Computed values

Crystal  Symmetry  System  Method  Remark  Result  measured
monoclinic AgSbS  C2/m  -  r2SCAN  -  lattice constant a 7.809 Å; lattice constant b 4.403 Å; lattice constant c 8.635 Å; density 5.858 g/cm³; mean distance to the nearest neighbour 2.492 Å; β of the conventional cell 91.95 °  -
rock-salt NaBr  Fm-3m  at 6 GPa  PBEsol  -  lattice constant a 5.583 Å; density 3.928 g/cm³; mean distance to the nearest neighbour 2.791 Å; shortest distance from Na to its first shell of neighbours 2.791 Å; longest distance from Na to its first shell of neighbours 2.791 Å; change in volume -16.49 %  NaBr (cubic, Fm-3m) at ambient pressure: density = 3.2 g/cm³ (298 K); NaBr (rock salt, Fm-3m) at ambient pressure: a = 5.973 Å
SrMgZn2Si2  C2/m  -  PBEsol  -  lattice constant a 7.259 Å; lattice constant b 4.212 Å; lattice constant c 7.658 Å; density 4.239 g/cm³; mean distance to the nearest neighbour 2.632 Å; mean distance from Zn to its 7 nearest neighbours 2.722 Å  -
triclinic AuSBr  P-1  -  r²SCAN+D3(BJ)  -  lattice constant a 5.462 Å; lattice constant b 5.470 Å; lattice constant c 5.770 Å; density 6.798 g/cm³; mean distance to the nearest neighbour 2.306 Å; mean distance from Br to its nearest neighbour 2.460 Å  -
TiNb5  Cmmm  at 5 GPa  r2SCAN  -  lattice constant a 4.599 Å; lattice constant b 13.81 Å; lattice constant c 3.273 Å; density 8.183 g/cm³; mean distance to the nearest neighbour 2.802 Å; shortest distance from Ti to its first shell of neighbours 2.823 Å  -
tetragonal Ca-Mn-Sn compound CaMnSn  P4/nmm  -  r2SCAN  -  lattice constant a 4.507 Å; lattice constant c 7.425 Å; density 4.706 g/cm³; mean distance to the nearest neighbour 2.965 Å  a = 4.484, c = 7.507 Å (diffraction)
BaRhO2  Cmcm  -  r2SCAN  -  lattice constant a 5.767 Å; lattice constant b 9.348 Å; lattice constant c 5.005 Å; density 6.701 g/cm³; mean distance to the nearest neighbour 2.198 Å  -
monoclinic BiAsSe  C2/m  P = 1.5 GPa  r²SCAN+D3(BJ)  -  lattice constant a 5.684 Å; lattice constant b 5.628 Å; lattice constant c 9.948 Å; density 7.574 g/cm³; mean distance to the nearest neighbour 2.682 Å; shortest distance from As to its first shell of neighbours 2.453 Å  -
trigonal Pt3S2Se4  P-3m1  -  r²SCAN+D3(BJ)  -  lattice constant a 3.664 Å; lattice constant c 15.66 Å; density 8.799 g/cm³; mean distance to the nearest neighbour 2.471 Å  -
trigonal Al2BP3  P3m1  -  r2SCAN  -  lattice constant a 3.653 Å; lattice constant c 9.123 Å; density 2.483 g/cm³; mean distance to the nearest neighbour 2.172 Å; shortest distance from B to its first shell of neighbours 1.972 Å; longest distance from B to its first shell of neighbours 2.198 Å  -
CaCN2  R-3m  -  r2SCAN  -  lattice constant a 3.689 Å; lattice constant c 14.83 Å; density 2.284 g/cm³; mean distance to the nearest neighbour 1.539 Å  a = 3.701, c = 14.714 Å (diffraction), density = 2.29 g/cm³ (given as specific gravity)
monoclinic Zr-Mg compound ZrMg5  P2/m  -  r2SCAN  doubtful: a label or description may not fit the structure that was computed  lattice constant a 4.525 Å; lattice constant b 4.607 Å; lattice constant c 6.776 Å  -
tetragonal perovskite strontium hafnate  -  +3% (001) biaxial strain  r2SCAN  -  lattice constant a 5.915 Å; lattice constant c 8.182 Å; density 7.288 g/cm³; mean distance to the nearest neighbour 2.202 Å; shortest distance from Hf to its first shell of neighbours 2.045 Å; longest distance from Hf to its first shell of neighbours 2.124 Å  unstrained SrHfO3 (perovskite): density = 7.74 g/cm³ (from unit-cell volume)
orthorhombic barium disulfide  Immm  +2.4% (010) biaxial strain  HSE06  -  lattice constant a 5.520 Å; lattice constant b 5.514 Å; lattice constant c 6.191 Å; density 3.550 g/cm³; mean distance to the nearest neighbour 2.475 Å; shortest distance from S to its first shell of neighbours 2.089 Å  unstrained BaS2 (YbS2 type, C2/c): density = 3.84 g/cm³ (single crystal, X-ray density, X-ray diffraction)
MoSeTe  R3m  +1.5% biaxial strain in the (0001) plane  rev-vdW-DF2  -  lattice constant a 3.477 Å; lattice constant c 20.04 Å; density 7.184 g/cm³; mean distance to the nearest neighbour 2.618 Å; shortest distance from Mo to its first shell of neighbours 2.561 Å; longest distance from Mo to its first shell of neighbours 2.733 Å  -
tetragonal BaSrCa2P2O  I4mm  ε_[001] = -1%, uniaxial  HSE06  -  lattice constant a 4.608 Å; lattice constant c 16.12 Å; density 3.716 g/cm³; mean distance to the nearest neighbour 2.660 Å; shortest distance from P to its first shell of neighbours 3.073 Å; longest distance from P to its first shell of neighbours 3.344 Å  -